Simulation summary

With r2SCAN+rVV10, we obtain for RbAgF5 (space group P21) a largest atomic magnetic moment of 0.33 μ_B, a saturation magnetization of 0.00 T and an energy change from FM to the most stable non-FM ordering of -24 meV per magnetic atom.
Calculations on BaLaFe8 (space group I4/mmm) with DFT (r2SCAN) yield a largest atomic magnetic moment of 2.81 μ_B, a saturation magnetization of 1.24 T, an unsigned degree of spin polarisation at E_F of 57 % and an energy change from FM to the most stable non-FM ordering of 113 meV per magnetic atom.
Calculations on BaCrSe3 (space group P2_1) with r2SCAN+rVV10 (remark: the magnetic order is undecided) yield a largest atomic magnetic moment of 2.89 μ_B, a saturation magnetization of 0.25 T and an energy change from FM to the most stable non-FM ordering of 0.0 meV per magnetic atom.
Calculations on molysite (ferric chloride) (space group R-3) with DFT (r2SCAN) yield a largest atomic magnetic moment of 3.97 μ_B, a saturation magnetization of 0.00 T and an energy change from FM to the most stable non-FM ordering of -6 meV per magnetic atom. Experiment gives it an ordered moment of 4.3 μB (for Fe, at 4.2 K, by neutron diffraction).
With DFT (r2SCAN), we obtain for KGdGeS4 (space group P2_1) a largest atomic magnetic moment of 6.98 μ_B, a saturation magnetization of 0.00 T and an energy change from FM to the most stable non-FM ordering of 0.0 meV per magnetic atom.
Calculations on Au2MnAl (space group Fm-3m) with DFT (r2SCAN) yield a largest atomic magnetic moment of 4.10 μ_B, a saturation magnetization of 0.75 T, an unsigned degree of spin polarisation at E_F of 31 % and an energy change from FM to the most stable non-FM ordering of 5 meV per magnetic atom. As measured, it has a saturation magnetisation of 0.406 T (0 K).
Calculations on Co3(BO3)2 (cobalt orthoborate) (space group Pnnm) with r2SCAN+U+rVV10 yield a largest atomic magnetic moment of 2.62 μ_B, a saturation magnetization of 0.00 T and an energy change from FM to the most stable non-FM ordering of -7 meV per magnetic atom.
Calculations on Gd2HfO5 (space group Cmcm) with DFT (r2SCAN) yield a largest atomic magnetic moment of 6.83 μ_B, a saturation magnetization of 0.00 T and an energy change from FM to the most stable non-FM ordering of -4 meV per magnetic atom.
Calculations on Sr2AgFeO6 (space group I4/m) with r2SCAN+U yield a largest atomic magnetic moment of 3.47 μ_B and an energy change from FM to the most stable non-FM ordering of -212 meV per magnetic atom.
With r2SCAN+U, we obtain for NiMnF4 (space group C2/c) a largest atomic magnetic moment of 4.29 μ_B, a saturation magnetization of 0.51 T and an energy change from FM to the most stable non-FM ordering of -17 meV per magnetic atom.
Calculations on Na5Rh2OsO8 (space group C2/m) with DFT (r2SCAN) yield a largest atomic magnetic moment of 1.35 μ_B, a saturation magnetization of 0.00 T and an energy change from FM to the most stable non-FM ordering of -28 meV per magnetic atom.
With r2SCAN+rVV10, we obtain for α-manganese sulfide a largest atomic magnetic moment of 4.28 μ_B, a saturation magnetization of 0.00 T and an energy change from FM to the most stable non-FM ordering of -123 meV per magnetic atom. Experimentally, it has an ordered moment of 4.54 μB (powder, for Mn, 4.2 K, neutron diffraction).
Calculations on YAlCrS4 (space group I-4) with r2SCAN+rVV10 yield a largest atomic magnetic moment of 3.26 μ_B, a saturation magnetization of 0.00 T and an energy change from FM to the most stable non-FM ordering of -8.9 meV per magnetic atom.
Calculations on EuMg2Pd (space group Cmcm) with DFT (r2SCAN) yield a largest atomic magnetic moment of 6.84 μ_B, a saturation magnetization of 0.00 T, an unsigned degree of spin polarisation at E_F of 0.0 % and an energy change from FM to the most stable non-FM ordering of -12 meV per magnetic atom.
Calculations on MnNi6Ge4Si2 (space group P6/mmm) with DFT (r2SCAN) yield a largest atomic magnetic moment of 3.74 μ_B, a saturation magnetization of 0.00 T, an unsigned degree of spin polarisation at E_F of 0.0 % and an energy change from FM to the most stable non-FM ordering of -82 meV per magnetic atom.
Calculations on SrMn2O4 (space group I41/a) with DFT (r2SCAN) yield a largest atomic magnetic moment of 3.09 μ_B, a saturation magnetization of 0.00 T and an energy change from FM to the most stable non-FM ordering of -68 meV per magnetic atom.
With r2SCAN+U, we obtain for Pb2V3O9 (space group P1) (remark: the magnetic order is undecided) a largest atomic magnetic moment of 0.72 μ_B, a saturation magnetization of 0.06 T and an energy change from FM to the most stable non-FM ordering of 0.0 meV per magnetic atom.
Calculations on PbNi2F6 (space group R32) with DFT (r2SCAN) yield a largest atomic magnetic moment of 1.68 μ_B, a saturation magnetization of 0.00 T and an energy change from FM to the most stable non-FM ordering of -99 meV per magnetic atom.
Calculations on G-phase Zr6Co7Al16 with DFT (r2SCAN) (remark: the magnetic order is undecided) yield a largest atomic magnetic moment of 0.84 μ_B, a saturation magnetization of 0.20 T and an unsigned degree of spin polarisation at E_F of 36 %.
Calculations on Mn2NiSn6 (space group I4/m) with DFT (r2SCAN) yield a largest atomic magnetic moment of 3.61 μ_B, a saturation magnetization of 0.00 T, an unsigned degree of spin polarisation at E_F of 0.0 % and an energy change from FM to the most stable non-FM ordering of -50 meV per magnetic atom.
Calculations on HfMnNi2Be2 (space group Cmmm) with DFT (r2SCAN) yield a largest atomic magnetic moment of 3.03 μ_B, a saturation magnetization of 0.50 T, an unsigned degree of spin polarisation at E_F of 21 % and an energy change from FM to the most stable non-FM ordering of 30 meV per magnetic atom.
With r2SCAN+rVV10, we obtain for Rb9Mn2Se4Br5 (space group I4/mmm) a largest atomic magnetic moment of 4.24 μ_B, a saturation magnetization of 0.00 T and an energy change from FM to the most stable non-FM ordering of -114 meV per magnetic atom.
With DFT (r2SCAN), we obtain for Cs4Na12Ba (space group P-6m2) a largest atomic magnetic moment of 0.24 μ_B, a saturation magnetization of 0.02 T and an unsigned degree of spin polarisation at E_F of 0.0 %.
Calculations on KMnBr2Cl2 (space group R-3) with DFT (PBE) yield a largest atomic magnetic moment of 3.46 μ_B, a saturation magnetization of 0.23 T and an energy change from FM to the most stable non-FM ordering of 31 meV per magnetic atom.
Calculations on GdYSc2O6 (space group Pmc2_1) with DFT (PBE) yield a largest atomic magnetic moment of 6.79 μ_B, a saturation magnetization of 0.00 T and an energy change from FM to the most stable non-FM ordering of -3 meV per magnetic atom.
Calculations on CaMnCoGe2 (space group P4/mmm) with DFT (PBE) yield a largest atomic magnetic moment of 2.22 μ_B, a saturation magnetization of 0.00 T, an unsigned degree of spin polarisation at E_F of 0.0 % and an energy change from FM to the most stable non-FM ordering of -10 meV per magnetic atom.
Calculations on WMnFeB2 (space group Cmmm) with DFT (r2SCAN) yield a largest atomic magnetic moment of 2.63 μ_B, a saturation magnetization of 0.00 T, an unsigned degree of spin polarisation at E_F of 0.0 % and an energy change from FM to the most stable non-FM ordering of -29.8 meV per magnetic atom.
With DFT (PBE), we obtain for LaMn2Si2 (space group I4/mmm) a largest atomic magnetic moment of 1.88 μ_B, a saturation magnetization of 0.00 T, an unsigned degree of spin polarisation at E_F of 0.0 % and an energy change from FM to the most stable non-FM ordering of -7 meV per magnetic atom. As measured, it has an ordered moment of 2.74 μB (for Mn, 4.2 K, neutron powder diffraction) and a net moment of 0.688 μB/atom (give or take 0.08, the ferromagnetic component of a canted order, at 3 K, by neutron diffraction, on a powder).
With r2SCAN+U+rVV10, we obtain for RaVHO2 (space group Cmcm) a largest atomic magnetic moment of 1.21 μ_B, a saturation magnetization of 0.00 T and an energy change from FM to the most stable non-FM ordering of -114 meV per magnetic atom.
Calculations on Fe6Ga3As (space group P-6m2) with DFT (r2SCAN) (remark: the magnetic order is undecided) yield a largest atomic magnetic moment of 2.82 μ_B, a saturation magnetization of 0.00 T, an unsigned degree of spin polarisation at E_F of 0.0 % and an energy change from FM to the most stable non-FM ordering of -1 meV per magnetic atom.
With r2SCAN+U, we obtain for Zn2FeTaO6 (space group R3) a largest atomic magnetic moment of 3.99 μ_B, a saturation magnetization of 0.00 T and an energy change from FM to the most stable non-FM ordering of -9 meV per magnetic atom.
With r2SCAN+rVV10, we obtain for alpha-bismuth ferrite a largest atomic magnetic moment of 3.74 μ_B, a saturation magnetization of 0.00 T and an energy change from FM to the most stable non-FM ordering of -293 meV per magnetic atom. As measured, it has an ordered moment of 3.8 μB (for Fe, approximate). As measured, BiFeO3 (rhombohedral, R3c) has a saturation magnetisation of 0.00616 T (film, weak ferromagnetism, from M-H loop).